| Formula | Space group | Case | Functional | Room-temperature resistivity [μΩ·cm] | experiment |
|---|---|---|---|---|---|
| Ge2 Rh2 Sr1 | No. 139 | - | r2SCAN meta-GGA | 15 | - |
| Mo1 Nb2 W1 | No. 123 | - | GGA-PBEsol | 4 | - |
| Ba1 Ga2 Li2 Mg2 | No. 166 | - | GGA-PBEsol | 47 | - |
| Pt1 Ta2 Zr2 | No. 139 | - | GGA-PBEsol | 27 | - |
| Co1 Ge2 Hf2 Pd1 | No. 156 | - | GGA-PBEsol | 71 | - |
| C2 Nb3 | No. 160 | - | GGA-PBEsol | 33 | - |
| Mo1 Si1 | No. 63 | - | GGA-PBEsol | 21 | - |
| Ir3 Mo1 Ti4 | No. 139 | - | GGA-PBEsol | 27 | - |
| Ti4IrAu | P4/mmm | - | GGA-PBEsol | 43 | - |
| Cu1 In1 Mg1 Y1 | No. 216 | - | GGA-PBEsol | 18 | - |
| α-Pt2Si | - | -1% uniaxial strain along [001] | r2SCAN meta-GGA | 4 | Pt2Si (I4/mmm): resistivity 35.2 μΩ cm (film, 295 K, four-point probe) |
| Rh1 Sr2 Zn1 | No. 160 | - | GGA-PBEsol | 19 | - |
| Ca1 Cu1 Pd1 | No. 74 | - | r2SCAN meta-GGA | 8 | - |
| Cu5 Si1 | No. 189 | - | GGA-PBEsol | 7 | - |
| Hf2 In1 Li1 | No. 123 | - | r2SCAN meta-GGA | 31 | - |
| In2 Ti1 Zn1 | No. 123 | on the lattice of ScZnIn2 | r2SCAN meta-GGA | 16 | - |